Task: estimate the DFT-LDA result for PbSnCS (P3m1) (remark: without LO-TO splitting).
Answer: top optical phonon 660 cm-1

Task: estimate the PET-MAD-S 1.6 (machine-learned potential) result for ordered Al0.5In0.5N (R-3m) (with the lattice vectors of ScInN2).
Answer: elastic constant C11 174.8 GPa, elastic constant C12 154.9 GPa, elastic constant C13 15.32 GPa, elastic constant C33 341.9 GPa and elastic constant C44 74.09 GPa

Task: estimate the DFT (PBEsol) result for ordered Si0.5Ge0.5 (Cm) (ε_[100] = +3%, uniaxial).
Answer: energy relative to the unstrained cell 7.913 meV/atom and uniaxial stress, positive in tension 3.857 GPa

Q: What does DFT (PBEsol) give for In3PAs2 (I-4m2)?
A: The density is 5.329 g/cm³, the mean distance to the nearest neighbour is 2.598 Å, the lattice constant a is 4.262 Å, the lattice constant c is 18.02 Å and the mean distance from the In site to its 4 nearest neighbours is 2.607 Å.

Task: estimate the DFT (PBE) result for VSnS4 (Cmmm).
Answer: density of states within about 0.2 eV of the Fermi level 0.367 states/eV per atom, spin polarisation near the Fermi level 68.10 % and largest spin moment on one atom 1.133 μB

Task: estimate the DFT (PBE) result for LiCd3 (P63/mmc).
Answer: volume 20 Å³/atom

Task: estimate the GW (G₀W₀@PBE) result for ordered Ge0.4Si0.6C (P3m1) (+3% (0001) biaxial strain).
Answer: calculated band gap 2.6 eV

Task: estimate the DFT (PBE) result for AuAl2Bi2 (C2/c) (+0.5% uniaxial strain along [001]).
Answer: density of states within about 0.2 eV of the Fermi level 0.355 states/eV per atom

Q: What does SCAN give for Pb5C4Ge (P3m1) (remark: doubtful: it includes the strain energy of another functional's geometry)?
A: The energy of formation is 1.3 eV/atom.

Task: estimate the r2SCAN meta-GGA result for GaZnInO4 (R3m).
Answer: volume 12 Å³/atom

Q: What does r2SCAN meta-GGA give for Li2La2Mn3O10 (I4/mmm)?
A: The net moment is 0.5 μB/atom.

Q: What does PW91 give for Sr2TiSnO6 (Pmm2) (under 7.5 GPa pressure)?
A: The mean electron mass is 0.74 m_e.

Task: estimate the Stillinger-Weber (force field) result for Zn2STe (R3m) (+0.75% uniaxial strain along [0001]).
Answer: lowest optical phonon at the zone centre (negative if imaginary) 84.77 cm⁻¹

Task: estimate the PET-OMat-S (machine-learned potential) result for ordered InSb0.6As0.4 (I-4m2).
Answer: bulk modulus 42 GPa

Task: estimate the r2SCAN meta-GGA result for Cs2ZrF4Cl2 (P4/mmm).
Answer: density of states at the Fermi level 0.400 states/eV per atom

Q: What does MS2 give for Sr2HfSnO6 (P4/mcc) (remark: doubtful)?
A: The hole mass (harmonic mean over directions) is 1.889 m_e.

Task: estimate the DFT (PBE) result for alpha-sodium disulfide.
Answer: lattice constant a 7.671 Å, lattice constant c 5.383 Å, density 1.999 g/cm³, mean distance to the nearest neighbour 2.523 Å, shortest distance from S to its first shell of neighbours 2.137 Å and longest distance from S to its first shell of neighbours 2.155 Å
Experimentally, NaS (P-62m) has a = 7.629, c = 5.394 Å (X-ray rotation and powder photographs) and a density of 2.01 g/cm³ (α, Na2O2 type).

Q: What does revPBE give for HfZrNi6 (P-6m2) (+3% uniaxial strain along [11-20])?
A: The calculated band gap is 0.0 eV.

Q: What does SevenNet-0 (machine-learned potential) give for Zr4CrC2N3 (I4/mmm)?
A: The elastic constant C44 is 93.45 GPa, the Poisson's ratio (Hill average) is 0.283, the longitudinal speed of sound in a polycrystal is 7.392 km/s, the transverse speed of sound in a polycrystal is 4.064 km/s and the elastic Debye temperature is 588.4 K.

Task: estimate the DFT-LDA result for MnZnSe2 (C2/m) (+1% biaxial strain in the (001) plane).
Answer: net moment 0.0 μB/atom

Task: estimate the MACE-MPA-0 (machine-learned potential) result for alpha-gallium(III) oxide (R-3c) (ε_[0001] = -1.2%, uniaxial).
Answer: volume 10 Å³/atom
In the lab, unstrained Ga2O3 (C2/m) shows a volume of 10.44 Å³/atom (273 K, diffraction).

Q: What does GW (G₀W₀@PBE) give for cubic zirconium dioxide (Fm-3m)?
A: The calculated band gap is 4.7 eV.
As measured, ZrO2 (Fm-3m) has a band gap of 5.8 eV (cubic fluorite, indirect).

Task: estimate the GFN1-xTB (tight binding) result for NbW3S7Se (Pm) (ε_[010] = -0.75%, uniaxial).
Answer: density of states within about 0.4 eV of the Fermi level 0.325 states/eV per atom, energy relative to the unstrained cell 0.440 meV/atom and uniaxial stress, positive in tension -1.268 GPa

Q: What does DFT (PBEsol) give for Sr2FeTaO6 (P4/mmm)?
A: The lattice constant a is 3.923 Å, the lattice constant c is 8.007 Å, the density is 6.844 g/cm³, the mean distance to the nearest neighbour is 2.094 Å, the shortest distance from Ta to its first shell of neighbours is 1.960 Å and the longest distance from Ta to its first shell of neighbours is 1.962 Å.

Q: What does DFT (PBE) give for a two-dimensional structure of ordered In0.75Ga0.25Se0.75S0.25 (-1.5% equibiaxial in-plane strain) (remark: doubtful)?
A: The electron affinity is 4.1 eV.

Q: What does DFT-LDA give for PdNi5Al6 (C2/m)?
A: The density of states within about 0.4 eV of the Fermi level is 0.404 states/eV per atom.

Q: What does MACE-MPA-0 (machine-learned potential) give for InGaAs2 (P3m1) (-1.6% biaxial strain in the (0001) plane)?
A: The energy relative to the unstrained cell is 5.009 meV/atom and the mean in-plane stress, positive in tension is -1.918 GPa.

Task: estimate the r2SCAN meta-GGA result for ScInGa2O6 (P3m1) (under 6 GPa pressure).
Answer: calculated smallest direct gap 2.836 eV

Q: What does DFT-LDA give for PtNiSi2 (Pmc21) (+1% (010) biaxial strain)?
A: The longest distance from Si to its first shell of neighbours is 2.765 Å and the strain normal to the (010) plane is -0.962 %.

Q: What does PBE+U give for LiV8O13 (P1)?
A: The energy of formation is -2.5 eV/atom.

Task: estimate the PET-OMat-S (machine-learned potential) result for Ca2TiMoO6 (I4/m).
Answer: volume 12 Å³/atom

Task: estimate the DFT (PBEsol) result for BaSc2ZrO6 (P4/mmm) (remark: without LO-TO splitting).
Answer: top optical phonon 824 cm-1